Simulation summary

At the r²SCAN level, MgHfPt2Sb2 [I-42d] shows a volume of 21.2 A^3/atom.

At the r²SCAN level, CoRu3Sb9Te3 [R-3] shows a volume of 24.9 A^3/atom.

At the r²SCAN level, Hf2ZrTaB4 [Pm] shows a volume of 12.6 A^3/atom.

Measurements on Ni4Nb2O9 (Pbcn) find a volume of 10.57 Å³/atom (diffraction). According to r²SCAN+U, Ni4Nb2O9 [P3c1] has a volume of 10.6 A^3/atom.

According to HSE06+D3, SrCaIn4Sb2As2 [P21/m] has a volume of 27.4 A^3/atom.

According to r²SCAN, YTc2Ge2 [I4/mmm] has a volume of 18.1 A^3/atom.

At the r²SCAN level, LiSbTeSe [R3m] shows a volume of 26.1 A^3/atom.

At the HSE level, LiInP [P-3m1] shows a volume of 20.9 A^3/atom.

At the HSE level, ScInSe3 [Fddd] shows a volume of 25.4 A^3/atom.

According to GGA-PBEsol, HfZnAl2 [P4/mmm] has a volume of 16.2 A^3/atom.

According to HSE, HfTaSbTeO10 [Imm2] (non-spin-polarized) has a volume of 13.6 A^3/atom.

According to r²SCAN, Mo3AlGe3Si2 [P1] has a volume of 14.4 A^3/atom.

At the r²SCAN+rVV10 level, BaBi2OF10 [P1] (non-spin-polarized) shows a volume of 14.8 A^3/atom.

At the r²SCAN level, SrLaC4 [Imma] shows a volume of 17.8 A^3/atom.

According to GGA-PBEsol, Ta8MoGa2Sn [Cccm] has a volume of 17.1 A^3/atom.

According to r²SCAN+U, Cu2Ta4O11 [P1] has a volume of 12.3 A^3/atom.